According to hybrid DFT (HSE06), CsCl-type ruthenium aluminide has a computed VBM–CBM gap of 0.00 eV. As measured, it has a band gap of 0 eV (metallic, no gap).
At the r²SCAN+rVV10 level, double perovskite Ba2NiMoO6 (space group Fm-3m) shows a computed VBM–CBM gap of 2.05 eV.
At the HSE03 level, W2CrSe4Te2 (space group P3m1) (at 8 GPa) shows a computed VBM–CBM gap of 0.88 eV.
At the HSE06+D3(BJ) level, C₈H₂₀Cu₂I₂N₄S₄ (space group P1̄, triclinic) (P = 0.5 GPa) shows a computed VBM–CBM gap of 3.19 eV.
At the WC level, Bi₄Ti₃O₁₂ (bismuth titanate) (space group I4/mmm, tetragonal) (P = 7.5 GPa) shows a computed VBM–CBM gap of 1.86 eV. Measurements on Bi4Ti3O12 (phase not stated) at ambient pressure find a band gap of 3.2 eV.
At the DFT (PBEsol) level, a free-standing 2D crystal of hafnium zirconium titanium selenide HfZrTi₂Se₈ (ΔL/L_0 = +1% along the in-plane direction orthogonal to a shortest lattice vector, other dimensions clamped) shows a computed VBM–CBM gap of 0.00 eV.
According to hybrid DFT (HSE06), the cadmium zinc oxide CdZn₄O₅ (space group Immm, orthorhombic) (uniaxial [010] strain of +1.5%) has a computed VBM–CBM gap of 1.89 eV.
At the B3PW91 level, the strontium calcium indium arsenide SrCa₂In₂As₄ (space group P1, triclinic) (P1 ordered phase) shows a computed VBM–CBM gap of 1.17 eV.
According to MS0, the titanium tantalum cobalt silicide TiTaCoSi₂ (space group I4̄m2, tetragonal) has a computed VBM–CBM gap of 0.00 eV.
According to vdW-DF-C09, the Ni-Cu-Ag-In compound NiCu₄Ag₂In₂ (space group C2/m, monoclinic) (in the AuCu₄Ag₂In₂ lattice) has a computed VBM–CBM gap of 0.00 eV.
At the hybrid DFT (HSE06) level, the barium strontium oxide BaSr₃O₈ (space group Fmmm, orthorhombic) (uniaxial [001] strain of -3%, laterally clamped) shows a computed VBM–CBM gap of 4.21 eV.
At the DFT (PBEsol) level, the Mn-Co compound Mn₂Co₃ (space group R3̄m, rhombohedral) shows a computed VBM–CBM gap of 0.00 eV.
At the DD-RSH-CAM level, the cesium lithium indium chloride Cs₂LiInCl₆ (space group Fm3̄m, cubic) shows a computed VBM–CBM gap of 5.96 eV.
At the hybrid DFT (HSE06) level, Ga3BN2P2 (space group P3m1) shows a computed VBM–CBM gap of 0.00 eV.
At the B3PW91 level, Ga2Al2NP3 (space group P3m1) (+1.5% uniaxial strain along [0001]) shows a computed VBM–CBM gap of 1.22 eV.
According to DD-r²SCANH, Al2GeSe (space group I-42d) (-2.4% biaxial strain in the (001) plane) has a computed VBM–CBM gap of 1.73 eV.
At the DFT (PBEsol) level, VSe (vanadium monoselenide) (space group P6₃/mmc, hexagonal) (uniaxial [11̄00] strain of +2.4%) (remark: not the ground state) shows a computed VBM–CBM gap of 0.00 eV.
At the DFT (r2SCAN) level, the Ni-Pd-Cu-In compound Ni₂Pd₄Cu₃In₃ (space group P3m1, trigonal) (P = 3 GPa) shows a computed VBM–CBM gap of 0.00 eV.
According to DFT (PBEsol), the indium aluminum nitride InAl₃N₄ (space group Pm, monoclinic) (+3% biaxial strain in (001), no Poisson relaxation) has a computed VBM–CBM gap of 1.84 eV.
According to DFT (PBEsol), Co₂B (dicobalt boride) (space group I4/mcm, tetragonal) (-1.2% (001) biaxial strain) has a computed VBM–CBM gap of 0.00 eV. As measured, unstrained Co2B (I4/mcm) has a band gap of 0 eV (a metal, no gap).
At the LAK level, the strontium lead sulfide Sr₄PbS₅ (space group I4/mmm, tetragonal) shows a computed VBM–CBM gap of 2.10 eV.
According to N12, the iron nickel silicide Fe₅Ni₄Si₃ (space group C2/m, monoclinic) has a computed VBM–CBM gap of 0.00 eV.
At the DFT (PBEsol) level, the Ca-Rh-Cu compound Ca₃RhCu (space group P2₁/m, monoclinic) shows a computed VBM–CBM gap of 0.00 eV.
According to vdW-DF, the cesium palladium fluoride Cs₂PdF₆ (space group Fm3̄m, cubic) has a computed VBM–CBM gap of 2.05 eV.